First-principles data

DFT (r2SCAN) predicts that defect chalcopyrite HgGa₂Se₄ has a ΔEf of -0.6 eV per atom.
DFT (r2SCAN) gives WOsBe (#46) a direction-averaged CLTE at 300 K (full QHA with r2SCAN) of 5.6 ppm/K, a percentage of the positive CTE contribution offset by negative-Grüneisen modes at 300 K (r2SCAN) of 0.00 %, a minimum eigenvalue of the thermal expansion tensor at T = 300 K calculated with r2SCAN of 5.4 ppm/K and a maximum directional CTE α_max (r2SCAN, 300 K) of 5.6 ppm/K.
r²SCAN+U predicts that Li₂MnGeO₄ (#31) has a ΔEf of -2.2 eV per atom.
hybrid DFT (HSE06) gives GeSi7 (R3m) a calculated Eg (direct) of 1.99 eV.
DFT (r2SCAN) predicts that BaCo₅As₃ (#63) has a magnetic moment per atom of 0.0 μB per atom.
DFT (r2SCAN) gives T2-phase Ta₅GeB₂ a magnetic moment per atom of 0.0 μB per atom.
DFT (r2SCAN) gives SrReO₄ (#88) a magnetic moment per atom of 0.0 μB per atom.
DFT (r2SCAN) gives the (100) face of Sr₂ZnReO₆ (#87) a γ_surf of 0.9 J/m².
DFT (r2SCAN) gives MoSi2-type Ti2Zn (I4/mmm) a V/N of 16 A^3/atom.
DFT (r2SCAN) predicts that the (110) face of orthorhombic MgGeN₂ (#33) has a γ_surf of 1.9 J/m².
DFT (r2SCAN) gives gamma-VH2 (Fm-3m) (no spin) a V/N of 6 A^3/atom. When VH2 (Fm-3m) is measured, the volume is 6.49 Å³/atom (diffraction).
r²SCAN+rVV10 gives PbTe₂ (#140) a bulk modulus B0 of 44 GPa.
r²SCAN+rVV10 gives MgCoGe (#129) a V/N of 15 A^3/atom.
DFT (r2SCAN) predicts that Rh₂FeGa (#225) has a ΔEf of -0.5 eV per atom.
G₀W₀@r²SCAN, before the exciton gives TlDyS2 (R-3m) (remark: 4f levels left out) a calculated G0W0 band gap without excitonic effects of 2.56 eV.
DFT (r2SCAN) predicts that CuPN₂ (#122) has a bulk modulus B0 of 222 GPa.